DFT results

| formula | space group | system | method | result | experimental value |
|---|---|---|---|---|---|
| CaPt7Bi2P2 | I4/mmm | Co substituting for Pt (12-fold site), 1 in 14 | DFT-r2SCAN | ΔE_sub 1.9 eV | - |
| YLa4Ca | #123 | - | DFT-PBEsol | formation enthalpy 0.0 eV atom⁻¹ | - |
| NiPt2Fe | #123 | Co substitutional on Fe, 25% Co | DFT-r2SCAN | DOS near EF (about ±0.4 eV) 0.624 states/eV per atom; spin polarization near EF -52.39 %; net spin magnetisation per cell 18.67 μB; highest spin moment of any atom 3.389 μB | - |
| GaAu2PdSc4 | #166 | Zn substitutional on Ga, 1 in 4 | r2SCAN+SOC | ΔE_sub 0.4 eV | - |
| Mg2YSi2 | P2/m | As substituting for Si, 1 in 12 | DFT-r2SCAN | DOS near EF (about ±0.4 eV) 0.316 states/eV per atom | - |
| BiSrNa | - | (10-10) slab, about 7 Å thick (on the ordered crystal's own axes), with Ca for the outermost Sr | GW (G0W0@r2SCAN) | calculated bandgap energy 1.2 eV | - |
| SrH4O2I2 | #12 | Te substitutional on I, 1 in 6 | DFT-HSE06 | calculated maximum gap around the Fermi energy 2.756 eV; calculated gap between the highest occupied and lowest unoccupied levels 1.552 eV; net spin magnetisation per cell 1 μB; highest spin moment of any atom 0.513 μB | - |
| CrEuO4 | #141 | - | SevenNet-0 (machine-learned potential) | volume per atom 15 Å^3/atom | volume = 13.76 Å³/atom (diffraction) |